DFT results

1. TaVSe5 [Pm]: DFT (PBEsol) electronic density of states near the Fermi level (within about 0.2 eV) 0.721 states/eV per atom, DOS spin polarization near E_F 38.09 %, highest spin magnetic moment among all atomic sites 0.941 μB
2. RbBe2BO3F2 [R32], -1% uniaxial strain along [0001]: DFT (PBEsol) average transverse strain 0.076 %
3. NbTaCN [R3̄m, #166], ordered, space group R3̄m, 25% unlike pairs: r2SCAN meta-GGA electronic density of states near the Fermi level (within about 0.4 eV) 0.284 states/eV per atom
4. h-BN [P63/mmc], +0.5% uniaxial strain along [1-100]: GFN1-xTB (tight binding) cell volume per atom 9 Å3/atom [measured: unstrained BN (P63/mmc): volume = 9.04 Å³/atom (diffraction)]
5. ZnCl₂ (zinc chloride), sheet: MACE-MPA-0+D3(BJ) (machine-learned potential) ΔH_f -1.2 eV/atom
6. MnFe3Co4 [Cm]: DFT (PBEsol) total magnetic moment per atom 2.1 μ_B/atom
7. Mo2SSe3 [P-3m1], P-3m1 order with 20% unlike pairs: MS2 theoretical bandgap energy 0.6 eV
8. SnZnCu₂O₄ [P4mm, #99], under 1.5 GPa: PBE+D3(BJ)+U electronic density of states near the Fermi level (within about 0.2 eV) 0.272 states/eV per atom